Simulation summary

[r2SCAN] NpSe (Pm-3m): formation energy = -1.50 eV/atom
[r2SCAN] Mn3P (P6_322, No. 182) (remark: not the ground state; doubtful): volume = 15.0 Å³/atom [measured: Mn3P (I-4): volume = 12.13 Å³/atom (diffraction)]
[HSE12s] Al4Ga2AuLa (P4/mmm, No. 123): calculated band gap = 0.00 eV
[PBEsol] Ag4Ge (P4/nbm, No. 125) (remark: doubtful: two programs disagree under PBEsol): volume = 17.5 Å³/atom
[r2SCAN] aluminum titanate (Pnnm, No. 58), (010) biaxial strain, ε∥ = +3%, ε⊥ = 0 (remark: doubtful: two programs disagree under PBEsol): energy relative to the unstrained cell = 21.85 meV/atom
[r2SCAN] NpPd2Si2 (I4/mmm): density of states within about 0.4 eV of the Fermi level = 0.791 states/eV per atom, largest spin moment on one atom = 3.669 μB
[PBEsol+DMFT] Ru3HfC (Pm-3m, No. 221): calculated band gap = 0.00 eV
[PBEsol] Ba4Ni (Fdd2), +2% biaxial strain in the (001) plane: volume = 49.2 Å³/atom
[PBEsol] MoCo2Al (Fm-3m): volume = 12.3 Å³/atom
[PET-MAD-S 1.6 (machine-learned potential)] GaBSbAs (Pmm2): elastic Debye temperature = 373.9 K
[PBEsol+D3(BJ)] carbon disulfide (Pnma, No. 62), at 1.5 gigapascals: calculated band gap = 2.39 eV
[HSE06] CaCu2GeTe4 (I-4, No. 82) (remark: doubtful: it includes the strain energy of another functional's geometry): formation energy = -0.47 eV/atom
[HSE06] Hg2CdS2Se (Cmc2_1, No. 36): calculated smallest direct gap = 0.812 eV
[r2SCAN] NiCo4Pt (P3m1, No. 156): calculated band gap = 0.00 eV
[HSE06] Sc4Mn2Fe2Si3Ge (Pm): calculated band gap = 0.00 eV
[PET-MAD-S 1.6 (machine-learned potential)] calcium nitride fluoride (Fd-3m, No. 227): volume = 15.4 Å³/atom
[r2SCAN] AlGaInN3 (P3m1, No. 156): lowest optical phonon at the zone centre (negative if imaginary) = 96.44 cm⁻¹
[HSE06] Re7V2 (P-3m1, No. 164), (0001) biaxial strain, ε∥ = -2.4%, ε⊥ = 0: density of states within about 0.2 eV of the Fermi level = 0.577 states/eV per atom, energy relative to the unstrained cell = 43.93 meV/atom, mean in-plane stress, positive in tension = -22.03 GPa
[PBEsol] Zn2HgBa (R3m, No. 160): elastic Debye temperature = 162.8 K
[HSE06+D3] carbon ditelluride (P4_2/mnm, No. 136) (remark: doubtful): electron effective mass = 0.74 m_e
[PBEsol] GaGeTe3 (P2_1/m, No. 11): density of states within about 0.2 eV of the Fermi level = 0.404 states/eV per atom
[r2SCAN] NbMnSr2O6 (Fm-3m, No. 225), starting from the Fm-3m structure: reflectance at 589 nm = 8.745 %, refractive index at 589 nm = 1.838, extinction coefficient at 589 nm = 0.045, refractive index at 193 nm = 1.382, extinction coefficient at 193 nm = 1.052
[PBEsol] Ru5Rh3 (P2/m, No. 10), at 2 gigapascals: volume = 13.3 Å³/atom
[PBEsol] Al2In4N3Sb3 (P3m1, No. 156): density of states within about 0.4 eV of the Fermi level = 0.327 states/eV per atom
[TM] AlAu5Mn (P4/mmm, No. 123) (remark: doubtful: it includes the strain energy of another functional's geometry): formation energy = -0.09 eV/atom
[PET-OMat-S (machine-learned potential)] YB2C (Pmma): bulk modulus = 161 GPa
[MS1] AlIn2PAs2 (P3m1, No. 156), at 3 gigapascals: volume = 24.8 Å³/atom
[PBEsol] BiCrTe2 (R-3m, No. 166), at 3 gigapascals: volume = 26.4 Å³/atom
[r2SCAN+rVV10] PbTiC2 (P3m1, No. 156): density of states within about 0.4 eV of the Fermi level = 0.245 states/eV per atom
[r2SCAN] ZrMoSi (I4/mmm): volume = 17.2 Å³/atom
[PBEsol] AlInTeS5 (P1) (remark: doubtful): hole mass (harmonic mean over directions) = 1.677 m_e
[PBEsol] Au5SbS4 (P-1, No. 2): density of states within about 0.2 eV of the Fermi level = 0.103 states/eV per atom